Compound, Symmetry, System, Method, Remark, Result, experiment
W4SSe7, Pm, +2.4% shear strain between [010] and [001], HSE06@PBE, -, calculated band-gap energy 1.26 eV, -
Mg2GeZnO4, P4/mmm, -, DFT-r2SCAN, -, ρ 4.936 g/cm3; mean nearest-neighbour (NN) spacing 2.190 Å; length of lattice vector a 4.387 Å; lattice parameter c 4.381 Å; average of the 6 shortest interatomic distances from the Ge site 2.193 Å, -
lead(II) oxide (PbO), Fm-3m, -, rev-vdW-DF2, -, ρ 10.40 g/cm3; mean nearest-neighbour (NN) spacing 2.612 Å; length of lattice vector a 5.223 Å; d_min(Pb–any atom) 2.612 Å, PbO (phase not stated): density = 9.3 g/cm³
ordered GaAs0.25Sb0.75, R3m, "biaxial ε∥ = +1.5%, (0001) plane", MACE-MPA-0+D3(BJ) (machine-learned potential), -, volume 27.8 A^3/atom, -
NaLiNb2O6, R3, "biaxial ε∥ = +2.4%, (0001) plane", DFT-PBEsol, doubtful, reciprocal of the direction-averaged inverse hole effective mass 3.504 m_e, -
ordered W0.5Mo0.5S2, -, "2D form, in-plane εxx = εyy = +0.75%", TPSS, -, IP 5.88 eV, -
MgV4O8, F-43m, -, MACE-MPA-0 (machine-learned potential), -, volume 12.0 A^3/atom, -
KRbPb2O3, R-3m, -, MACE-MPA-0 (machine-learned potential), -, formation energy per atom -1.32 eV per atom, -
RuRhCo8, P3m1, -, DFT-PBE, -, net magnetization 1.29 μB/atom, -
Zn2HfGeO6, R3, -, SevenNet-l3i5 (machine-learned potential), -, volume 10.9 A^3/atom, -
ordered Al0.5In0.5, Fd-3m, -, DFT-PBE, doubtful, ΔE vs. P4/mmm order 9.929 meV atom⁻¹, -
GeTeO4, Cmmm, -, MACE-MPA-0+D3(BJ) (machine-learned potential), -, Hill shear modulus 59.82 GPa; polycrystalline Young's modulus (Hill) 161.1 GPa; VRH Poisson's ratio 0.346; longitudinal wave speed cL in a polycrystal 6.471 km/s; polycrystalline shear wave velocity 3.139 km/s; elastic Debye temperature θD 458.1 K, -
ordered Sn0.25Si0.75O2, P3, "biaxial ε∥ = -3%, (0001) plane", PET-OMAD-S (machine-learned potential), -, strain energy Es 5.339 meV atom⁻¹; mean in-plane stress (negative in compression) -1.777 GPa, -
Ti3SeS2, Cm, -1.6% uniaxial strain parallel to [100], DFT-PBEsol, -, volume 14.9 A^3/atom, -
Si4Ge2CSn, P3m1, "P3m1 configuration, 27% heteroatomic pairs", DFT-PBEsol, -, electronic DOS in a window of about ±0.4 eV centered on the Fermi energy 0.128 states/eV per atom; energy difference ΔE with respect to the P3m1 arrangement having 31% dissimilar-atom pairs -94.55 meV atom⁻¹, -
tungsten ditelluride (WTe2), -, "2D form, uniaxial strain εyy = +2%, y in-plane and ⊥ shortest lattice vector", DFT-PBEsol, -, E_vac − EF 4.38 eV, -
NiIr, R-3m, -, DFT-PBE, -, volume 12.9 A^3/atom, -
Cu3Au-type MnZn3, -, -, DFT-PBEsol, not the ground state, volume 13.0 A^3/atom, volume = 14.38 Å³/atom (diffraction)
rock-salt rubidium hydride, Fm-3m, -, DFT-r2SCAN, -, static k value 7.5, -
In5NP3As, Cm, -, GFN1-xTB (tight binding), -, incompressibility 62 GPa, -
PbSi2S, Cm, under an applied pressure of 4.5 GPa, rev-vdW-DF2, -, volume 20.4 A^3/atom, -
HgZnSeTe, P3m1, -, DFT-PBEsol, without LO-TO splitting, highest-frequency Γ mode without LO–TO splitting 204 1/cm, -
NaInTe2, I4/mcm, under an applied pressure of 0.5 GPa, DFT-r2SCAN, -, length of lattice vector a 8.309 Å; lattice parameter c 7.214 Å; ρ 5.241 g/cm3; mean nearest-neighbour (NN) spacing 2.999 Å; shortest Na–neighbor distance in the first coordination shell 3.532 Å; d_max from Na to its first coordination shell 3.607 Å, "NaInTe2 (I4/mcm) at ambient pressure: a = 8.33, c = 7.27 Å (diffraction)"
tin disulfide (SnS2), -, "2D form, ε = +1.6% along the shortest lattice translation, zero transverse strain", WC, -, IP 6.79 eV, -